DFT results

Task: estimate the SCAN result for CaTe [Pm-3m] (at 1 GPa).
Answer: computed band gap 0.15 eV
As measured, CaTe (Fm-3m) at ambient pressure has an optical gap of 4.1 eV.

Q: What does MACE-MPA-0 (machine-learned potential) give for Cu2Co2Al7 [C2/m, #12]?
A: The formation energy is -0.30 eV per atom.

Task: estimate the vdW-DF-C09 result for Mg2NbO3 [C2/m, #12] (remark: doubtful: a missing or small moment may come from starting with too little spin, or none).
Answer: density of states within about 0.4 eV of the Fermi level 0.334 states/eV per atom

Q: What does PET-OMAD-S (machine-learned potential) give for Cd2Pb8Se3STe6 [Pm] (remark: without LO-TO splitting)?
A: The highest zone-center phonon frequency is 192 cm⁻¹.

Q: What does SevenNet-l3i5 (machine-learned potential) give for CaIrRhO6 [P-31m, #162]?
A: The bulk modulus is 84 GPa.

Task: estimate the r2SCAN result for Y2C electride [R-3m] (+1.8% shear strain between [0001] and [11-20]).
Answer: mean distance to the nearest neighbour 2.485 Å, shortest distance from Y to its first shell of neighbours 2.485 Å and longest distance from Y to its first shell of neighbours 2.490 Å

Q: What does PBEsol+DMFT give for MnAu9Cu2 [P4/mmm, #123]?
A: The largest lasting moment of a d shell in the paramagnet is 3.957 μB and the largest instantaneous moment of a d shell is 4.032 μB.

Task: estimate the optPBE-vdW result for Hf4MnFe3 [P4/mmm, #123] (pressurized to 8 GPa).
Answer: volume 14.9 Å³ per atom

Q: What does HSE06 give for metallic rhodium [Fm-3m, #225]?
A: The density of states within about 0.2 eV of the Fermi level is 0.894 states/eV per atom and the mean Fermi velocity is 7.963 10⁵ m/s.

Task: estimate the r2SCANh result for Mg2CdHgSeTe3 [Pm].
Answer: computed band gap 1.92 eV

Task: estimate the HSE06 result for RbMgCrF6 [P312].
Answer: net magnetic moment 0.33 μB per atom

Task: estimate the PET-MAD-S 1.6 (machine-learned potential) result for In3BN4 [Imm2, #44].
Answer: formation energy 0.04 eV per atom

Q: What does r2SCAN give for Ba4Hg2AsP3 [P1] (P1 order with 44% unlike pairs)?
A: The computed band gap is 0.55 eV.

Q: What does PBEsol give for BeNaAgSiSe4 [C2, #5]?
A: The mean electron effective mass is 0.19 electron masses.

Task: estimate the PET-OMat-S (machine-learned potential) result for sodium ferrate [Cmcm, #63].
Answer: volume 14.2 Å³ per atom

Task: estimate the HSE06 result for SrAu2SiS4 [I222, #23].
Answer: computed band gap 2.03 eV